Relaxed structures from a DFT study of interstitial K in GaP (F-43m)

They can include metastable forms and reference structures, such as a clean host or a free molecule. Learned potentials proposed many of the starting structures, and made any amorphous part.

A periodic cell (Ga27KP27, charge +1), relaxed in DD-RSH-CAM:
55
Lattice="-8.178 0 8.178 0 8.178 8.178 -8.178 8.178 0" pbc="T T T"
Ga -2.736 0.016 2.719
Ga -0.036 2.711 2.72
Ga -2.75 5.451 2.732
Ga -5.485 8.16 2.722
P -4.112 4.093 4.093
P -6.833 6.808 4.092
P -9.572 9.548 4.091
Ga -8.201 8.18 5.409
Ga -5.488 0.017 5.469
Ga -2.753 2.732 5.452
Ga -5.474 5.451 5.455
Ga -0.041 5.461 5.469
Ga -2.739 8.162 5.468
Ga -10.786 5.602 5.601
Ga -5.615 10.769 5.594
P -6.831 4.081 6.812
P -4.109 6.808 6.814
P -12.293 9.548 6.812
P -9.57 12.268 6.814
P -9.477 6.898 6.907
P -6.914 9.463 6.896
Ga -5.486 2.712 8.168
Ga -8.202 5.394 8.182
Ga -2.738 5.462 8.165
Ga -10.976 8.181 8.183
Ga -5.426 8.181 8.181
Ga -0.021 8.172 8.183
Ga -8.202 10.946 8.183
Ga -2.738 10.889 8.196
Ga -5.486 13.638 8.202
P -6.929 6.902 9.455
P -15.015 9.536 9.546
P -9.489 9.464 9.471
P -12.292 12.267 9.477
P -9.563 14.989 9.546
P -9.571 4.081 9.553
P -12.292 6.808 9.552
P -4.108 9.548 9.554
P -6.832 12.267 9.553
Ga -5.622 5.605 10.761
Ga -10.792 10.77 10.769
Ga -5.471 10.909 10.912
Ga -8.184 13.638 10.898
Ga -8.203 8.182 10.958
P -9.569 6.809 12.275
P -12.29 9.475 12.273
P -6.83 9.549 12.276
P -15.083 12.266 12.27
K -12.293 12.277 12.27
P -9.499 12.265 12.274
P -12.291 15.064 12.272
Ga -8.189 10.89 13.645
P -9.562 9.535 15
P -15.014 14.988 14.998
P -12.288 12.265 15.066

A periodic cell (Ga27KP27, charge -1), relaxed in DD-RSH-CAM:
55
Lattice="-8.178 0 8.178 0 8.178 8.178 -8.178 8.178 0" pbc="T T T"
P -4.057 4.106 4.03
P -6.816 6.828 4.032
P -9.539 9.562 4.048
Ga -2.731 2.731 5.423
Ga -5.445 5.455 5.384
Ga -8.174 8.189 5.405
Ga -7.337 12.757 6.313
K -1.17 6.597 6.521
P -6.833 4.105 6.74
P -4.075 6.832 6.715
P -12.285 9.552 6.748
P -9.552 6.836 6.76
P -6.801 9.543 6.751
P -9.655 12.081 6.975
Ga -5.473 2.739 8.095
Ga -8.188 5.468 8.12
Ga -10.927 8.199 8.124
Ga -5.432 8.178 8.084
Ga -13.564 5.424 8.184
Ga -16.238 8.328 8.232
Ga -8.143 10.822 8.214
Ga -11.069 13.532 8.256
P -6.815 6.856 9.447
P -9.564 4.094 9.46
P -12.256 6.83 9.492
P -9.57 9.525 9.511
P -4.089 9.553 9.474
P -6.806 12.264 9.53
P -9.55 15.007 9.496
P -14.974 9.653 9.579
P -12.397 12.252 9.57
Ga -10.896 5.491 10.817
Ga -13.638 8.167 10.822
Ga -8.211 8.174 10.813
Ga -10.901 10.925 10.821
Ga -8.205 2.817 10.905
Ga -5.523 5.512 10.878
Ga -2.723 8.204 10.852
Ga -5.442 10.908 10.881
Ga -8.182 13.639 10.856
P -9.522 6.805 12.066
P -12.344 9.628 12.123
P -6.824 9.522 12.194
P -15.021 12.342 12.208
P -9.55 12.279 12.207
P -12.264 15.012 12.205
Ga -10.966 8.258 13.287
Ga -13.664 10.945 13.542
Ga -5.447 8.195 13.574
Ga -8.177 10.901 13.553
Ga -10.903 13.644 13.572
P -9.551 9.532 14.891
P -12.25 12.266 14.916
P -14.813 15.099 15.088
Ga -10.893 10.895 16.262

A periodic cell (Ga27KP27, net moment 1 μB), relaxed in DD-RSH-CAM with forces of up to 0.17 eV/Å left:
55
Lattice="-8.178 0 8.178 0 8.178 8.178 -8.178 8.178 0" pbc="T T T"
Ga -0.029 2.714 2.727
Ga -2.746 5.449 2.727
Ga -5.478 8.164 2.718
P -4.11 4.094 4.09
P -6.826 6.818 4.084
P -9.568 9.551 4.094
Ga -8.188 8.177 5.407
Ga -5.486 0.021 5.465
Ga -2.748 2.733 5.458
Ga -5.473 5.457 5.453
Ga -0.034 5.458 5.481
Ga -2.735 8.162 5.46
Ga -10.783 5.58 5.602
Ga -5.622 10.779 5.604
P -6.828 4.092 6.808
P -4.099 6.814 6.809
P -12.284 9.55 6.812
P -9.567 12.274 6.821
P -9.476 6.9 6.898
P -6.906 9.476 6.894
Ga -5.483 2.716 8.164
Ga -8.193 5.4 8.179
Ga -2.731 5.462 8.169
Ga -10.967 8.174 8.183
Ga -5.421 8.174 8.17
Ga -0.02 8.185 8.178
Ga -8.195 10.946 8.18
Ga -2.74 10.892 8.192
Ga -5.498 13.639 8.194
P -9.563 4.086 9.55
P -12.292 6.811 9.548
P -6.916 6.907 9.457
P -15.013 9.548 9.547
P -9.48 9.463 9.466
P -4.111 9.55 9.55
P -12.281 12.271 9.472
P -6.838 12.277 9.55
P -9.562 15.009 9.542
Ga -5.625 5.578 10.758
Ga -10.785 10.749 10.762
Ga -2.74 8.193 10.9
Ga -5.478 10.909 10.904
Ga -8.186 13.647 10.89
Ga -8.202 8.169 10.953
P -9.566 6.807 12.277
P -12.292 9.499 12.277
P -6.832 9.552 12.265
P -15.077 12.276 12.283
K -12.284 12.269 12.261
P -9.493 12.275 12.258
P -12.291 15.057 12.272
Ga -8.187 10.897 13.637
P -9.564 9.549 14.994
P -15.014 15.008 14.997
P -12.301 12.271 15.062
